Computed values

Co3MnSi4 (R3) by DFT (r2SCAN) => ΔHf -0.4 eV per atom
tetragonal TlInSe2 (I4/mcm) by r2SCAN+rVV10 => ΔHf -0.7 eV per atom
Hf2Ni2Pd (I4/mmm) by DFT (r2SCAN) => ΔHf -0.5 eV per atom
B2S6Sr3 (C2/c) by DFT (r2SCAN) => ΔHf -1.6 eV per atom
Tl2Te3 (Cc) by r2SCAN+rVV10 => ΔHf -0.2 eV per atom [experiment: Tl2Te3 (C2/c): formation enthalpy = -90.2 kJ/mol (at 298 K, by electromotive force measurements)]
OZr3 (R32) by DFT (r2SCAN) => ΔHf -1.5 eV per atom
Bi2OSr3 (Cmcm) by DFT (r2SCAN) => ΔHf -1.6 eV per atom
BHf3N4Sc2 (C2/m) by DFT (r2SCAN) => ΔHf -1.8 eV per atom
GaNZr2 (P6_3/mmc) by DFT (r2SCAN) => ΔHf -1.3 eV per atom
HfMgSc2 (P4/mmm) by DFT (r2SCAN) => ΔHf 0.0 eV per atom
Cd7Cu16S16Sn8Te16W (Cm) by r2SCAN+rVV10 => ΔHf -0.3 eV per atom
GdInO3 (Ibca) by DFT (r2SCAN) => ΔHf -2.7 eV per atom
Ge3Sr (I4/mmm) by r2SCAN+rVV10 => ΔHf -0.3 eV per atom
Ag3SiTe4 (I-42m) by DFT (r2SCAN) => ΔHf -0.1 eV per atom
OS31Si16 (C2) by B3LYP => ΔHf -0.8 eV per atom
AlC2Zr4 (Cmcm) by DFT (PBEsol) => ΔHf -0.7 eV per atom
Na3PdAs3 (C2/m) by DFT (r2SCAN) => ΔHf -0.5 eV per atom
Rb2Fe2TiMo6O24 (P-1) by r2SCAN+U => ΔHf -2.1 eV per atom
B4C16HgN16Sn (P-3m1) by HSE06+D3 => ΔHf 0.4 eV per atom
LiPSr (P6_3/mmc) by r2SCAN+rVV10 => ΔHf -1.2 eV per atom
Zn4O(AsO4)2 (P21/c) by r2SCAN+rVV10 => ΔHf -1.6 eV per atom
Nd5AlSe4 (I4/m) by r2SCAN+rVV10 => ΔHf -1.8 eV per atom
Ga2SSi (I-42d) by r2SCAN+rVV10 => ΔHf -0.3 eV per atom
ordered Ba0.5Ca0.5Sn (Pmmn) by DFT (r2SCAN) => ΔHf -0.8 eV per atom